Computed values

Within r2SCAN, CuGaWMo2O8 (space group Cmc21) is found to have a magnetization M of 0.0 μB/atom. Within phonons at Γ and the response to a field (r2SCAN+rVV10), trigonal RbNaSn₂Sb₂ (space group P3m1, #156) (temperature: 600, bands: hse06, carriers: electrons, doping: 19) is found to have a static permittivity entered in the AMSET transport calculation of 13.8 and an effective polar optical phonon energy ħω_po of 15 meV. Sr2TiO3 (space group Immm) was studied in r2SCAN, where its elastic shear modulus equals 66 GPa and its modulus of elasticity equals 163 GPa. Within r2SCAN, monoclinic Y₂Bi₂O₇ (space group P2₁, #4) is found to have a volumetric mass density of 7.34 g cm⁻³, a decomposition energy (negative if stable) of 76 meV/atom and a cohesive energy Ec of 5.29 eV/atom. Within r2SCAN+rVV10, the (100) orthorhombic Cd₂GaSbS₂ surface (space group Cmc2₁, #36) is found to have an ionisation energy of 5.3 eV. Within r2SCAN+U with independent particles and r2SCAN+U's gap, where absorption reaches 1 per μm, orthorhombic barium cuprate (BaCuO₂) (space group Cmcm, #63) is found to have an absorption onset (α = 1 μm⁻¹) of 1.88 eV. Within r2SCAN, monoclinic Ag₂ZnIn₂S₅ (space group Cm, #8) is found to have a κL,c(300 K) from DFT (r2SCAN) + phonon BTE of 1.04 W/mK. Within r2SCAN, monoclinic niobium diphosphide (NbP₂) (space group C2/m, #12) is found to have an incompressibility of 160 GPa. Within r2SCAN, orthorhombic Ti₃Ge (space group Cmcm, #63) is found to have a ΔEf of -0.5 eV/atom. Within r2SCAN, orthorhombic boron monoxide (BO) (space group Immm, #71) is found to have a highest Γ-point phonon frequency without LO–TO splitting of 1349 cm⁻¹, a Raman scattering efficiency of the strongest peak above 50 cm⁻¹ of 56.0 10⁻⁹ per cm and steradian, an area fraction of the strongest peak in the Raman spectrum of 40 % and a total Raman scattering efficiency above 50 cm⁻¹ (excluding LO modes) of 141.1 10⁻⁹ per cm and steradian. The (201) surface of GeSi5As4 (space group C2/m) was studied in r2SCAN, where its surface formation energy equals 0.3 J/m2. rhombohedral thallium niobate (TlNbO₃) (space group R3m, #160) was studied in r2SCAN+rVV10, where its ΔEf equals -2.3 eV/atom. Within Ziman's formula (on r2SCAN's electron-phonon coupling, with PBEsol's spin-orbit correction), PtCuBe2 (space group Fm-3m) (spin-orbit: if heavy) is found to have a phonon-limited TCR at room temperature (r2SCAN, including any SOC correction) of 0.387 % per K. cubic ZnBe₃Se₄ (space group P4̄3m, #215) was studied in HSE06, where its calculated band gap Eg equals 3.6 eV. Within r2SCANh, NaNbO3 (space group R-3) is found to have a ΔEf of -2.7 eV/atom. As measured, NaNbO3 (orthorhombic perovskite, Pbcm) has a formation enthalpy of -1299 kJ/mol (powder, 298 K, oxide melt solution calorimetry with thermochemical cycle). the (001) orthorhombic Pt₅Si₃ surface (space group Fmmm, #69) was studied in r2SCAN, where its work function equals 4.5 eV. rhombohedral BaTeF₆ (space group R3̄, #148) was studied in r2SCAN+rVV10, where its volume per atom equals 15 Å³/atom. In experiments on BaTeF6 (Fdd2), the volume is 16.11 Å³/atom (diffraction). Within r2SCAN, orthorhombic rhodium phosphate (RhPO₄) (space group Cmcm, #63) is found to have an incompressibility of 143 GPa. Within r2SCAN+rVV10, monoclinic Ag₂Cu₄Ta₂TeSe₇ (space group Cm, #8) is found to have an incompressibility of 34 GPa. Within r2SCAN, with independent particles, orthorhombic CaDy₃Ni₆P₆O₂ (space group Pmma, #51) is found to have an imaginary refractive index k of the film at 193 nm of 1.44 and a real part of the film's complex refractive index at 193 nm of 2.17. the (001) scheelite-type rubidium pertechnetate surface was studied in r2SCAN, where its surface formation energy equals 0.2 J/m2. Within r2SCAN, tetragonal ZnGa₂SnN₄ (space group I4̄2m, #121) (temperature: 300) is found to have a κL,c(300 K) from DFT (r2SCAN) + phonon BTE of 74.49 W/mK. Within r2SCAN+rVV10, the (110) surface of LiMg2SbP (space group Cmcm) is found to have a surface formation energy of 0.5 J/m2. Within r2SCANh, KHI2 (space group Pnnm) is found to have a volume per atom of 41 Å³/atom. Within r2SCAN, rhombohedral Sr₇LaTa₆V₂O₂₄ (space group R3, #146) is found to have a largest site-resolved magnetic moment of 1.93 μB and a lowest energy among non-FM spin configurations, referenced to FM of -34 meV per magnetic atom. trigonal alumina (Al₂O₃) (space group P3̄m1, #164) was studied in r2SCAN, where its ΔEf equals -3.2 eV/atom. Measurements on Al2O3 (α, R-3c) find a formation enthalpy of -1675.7 kJ/mol. tetragonal CdZnS₂ (space group P4̄m2, #115) was studied in HSE06, where its calculated band gap Eg equals 2.5 eV. Within r2SCAN, rhombohedral MnGeTe₂ (space group R3̄m, #166) is found to have a largest site-resolved magnetic moment of 4.41 μB, a magnetization of 0.00 T and a lowest energy among non-FM spin configurations, referenced to FM of -28.4 meV per magnetic atom. orthorhombic V₃SiC (space group Cmcm, #63) was studied in r2SCAN, where its elastic shear modulus equals 125 GPa and its modulus of elasticity equals 318 GPa. orthorhombic TiMo₄N₃ (space group Cccm, #66) was studied in LDA, where its volume per atom equals 11 Å³/atom. Within G0W0 from r2SCAN, Si3O6S (space group Cm) is found to have a calculated difference between the direct and fundamental G0W0 band gaps without excitonic effects of 0.00 eV. Within linear response in r2SCAN, rhombohedral Hf₃Be₄C₅ (space group R3̄m, #166) is found to have an electron-phonon coupling constant λ of 0.20.